First-principles data

Compound  Symmetry  Case  Functional  Remark  Result  measured
Ca3BN3  P63/m  -  r²SCAN  -  rms displacement at 298 K (Ca, c) 0.080 Å; rms displacement at 298 K (Ca, perpendicular to c) 0.081 Å; rms displacement at 298 K (B, c) 0.070 Å; rms displacement at 298 K (B, perpendicular to c) 0.078 Å; rms displacement at 298 K (N, c) 0.087 Å; rms displacement at 298 K (N, perpendicular to c) 0.079 Å  -
G-phase Zr6Co7Al16  -  -  r²SCAN  -  mean phonon frequency (Zr) 158 cm-1; mean phonon frequency (Co) 195 cm-1; mean phonon frequency (Al) 300 cm-1  -
CuScAs2O7  C2  -  r²SCAN  signs depend on the cell's orientation  piezoelectric stress coefficient (e14) -1.08 C/m²; piezoelectric stress coefficient (e16) -0.37 C/m²; piezoelectric stress coefficient (e21) 0.14 C/m²; piezoelectric stress coefficient (e22) 0.14 C/m²; piezoelectric stress coefficient (e23) 0.32 C/m²; piezoelectric stress coefficient (e25) 0.29 C/m²  -
La3FeAlS7  P63  -  r2SCAN and HSE06  -  largest longitudinal e 1.70 C/m²; largest longitudinal d 53.3 pC/N; largest shear d 56.0 pC/N; size of hydrostatic d 16.0 pC/N; largest longitudinal g 190 mV m/N; largest thickness coupling k2 19.2 %  -
Hg2PCl2  C2/m  -  r2SCAN+rVV10  -  energy above hull 0.0 meV/atom; cohesive energy 2.16 eV/atom; density 7.09 g/cm³; formation energy with spin-orbit coupling -0.629 eV/atom  -
InAsO3  R3m  conduction-band electrons  HSE06 with spin–orbit coupling  -  Seebeck coefficient at 300 K (doping 1e+18 per cm³) -395 μV/K; Seebeck coefficient at 300 K (doping 1e+19 per cm³) -205 μV/K; Seebeck coefficient at 300 K (doping 1e+20 per cm³) -64 μV/K  -
MnCr2Se4  C2/m  -  r²SCAN  -  highest phonon frequency 286 cm-1; highest longitudinal phonon frequency at gamma 283 cm-1; mean phonon frequency 168 cm-1; Debye temperature of the mean phonon frequency 323 K; widest phonon gap 9 cm-1; zero point energy 31.3 meV/atom  -
Na2PdSe2  Cmc21  -  r²SCAN  -  largest longitudinal e 0.08 C/m²; largest longitudinal d 5.6 pC/N; largest shear d 13.4 pC/N; size of hydrostatic d 0.6 pC/N; largest longitudinal g 41.7 mV m/N; largest thickness coupling k2 0.1 %  -
CrPO4 (chromium phosphate)  Imma  -  r2SCAN+U  -  mean on site force constant (Cr) 380 N/m; mean on site force constant (P) 986 N/m; mean on site force constant (O) 367 N/m  -
Ba6BiP3  P21/m  -  r2SCAN+rVV10  without LO-TO splitting  top optical phonon 242 cm⁻¹  -
Fe2P (diiron phosphide)  P-62m  -  r²SCAN  -  net moment 1.05 μB per atom  saturation moment per atom = 0.9567 μB (hexagonal Fe2P type, magnetisation)
NbFeSb (niobium iron antimonide)  F-43m  p-type transport  r2SCAN with spin–orbit coupling  The undoped crystal's own electrons and holes change the coefficient by 10 μV/K or more up to 10¹⁸ per cm³ at 600 K and up to 10¹⁹ at 900 K, and the second set's often at heavier doping and lower temperature too. Those values, of which some even have their sign reversed, hang on the gap, and on giving electrons and holes the same relaxation time. HSE06 gives these bands a gap of 1.25 eV  highest power factor over relaxation time (300 K) 34 ×10¹⁰ W/(m K² s); highest power factor over relaxation time (600 K) 87 ×10¹⁰ W/(m K² s); highest power factor over relaxation time (900 K) 130 ×10¹⁰ W/(m K² s)  -
LaRhO3 (lanthanum rhodate)  Pnma  -  r2SCAN with spin–orbit coupling  The undoped crystal's own electrons and holes change the coefficient by 10 μV/K or more up to 10¹⁸ per cm³ at 600 K and up to 10¹⁹ at 900 K, and the second set's often at heavier doping and lower temperature too. Those values, of which some even have their sign reversed, hang on the gap, and on giving electrons and holes the same relaxation time. r2SCAN usually makes a gap too narrow. HSE06 gives these bands a gap of 2.12 eV  undoped Seebeck coefficient (a, 600 K) -474 μV/K; undoped Seebeck coefficient (a, 900 K) -379 μV/K; undoped Seebeck coefficient (b, 600 K) 326 μV/K; undoped Seebeck coefficient (b, 900 K) 70 μV/K; undoped Seebeck coefficient (c, 600 K) -452 μV/K; undoped Seebeck coefficient (c, 900 K) -382 μV/K  -
Ag3PO4  I-42m  -  r2SCAN with spin–orbit coupling  The undoped crystal's own electrons and holes change the coefficient by 10 μV/K or more up to 10¹⁹ per cm³ at 600 K and up to 10²⁰ at 900 K, and the second set's often at heavier doping and lower temperature too. Those values, of which some even have their sign reversed, hang on the gap, and on giving electrons and holes the same relaxation time. r2SCAN usually makes a gap too narrow. HSE06 gives these bands a gap of 1.64 eV  undoped Seebeck coefficient (a, 300 K) -344 μV/K; undoped Seebeck coefficient (a, 600 K) -168 μV/K; undoped Seebeck coefficient (a, 900 K) -125 μV/K; undoped Seebeck coefficient (c, 300 K) -602 μV/K; undoped Seebeck coefficient (c, 600 K) -357 μV/K; undoped Seebeck coefficient (c, 900 K) -271 μV/K  -
La4AgO7  C2/m  -  r²SCAN  has imaginary modes; without LO-TO splitting  top optical phonon 601 cm⁻¹  -
CoPtO2  R-3m  -  r2SCAN+U  -  thermal expansion at 300 K (a) 6.6 ppm/K; thermal expansion at 300 K (b) 6.6 ppm/K; thermal expansion at 300 K (c) 3.1 ppm/K  -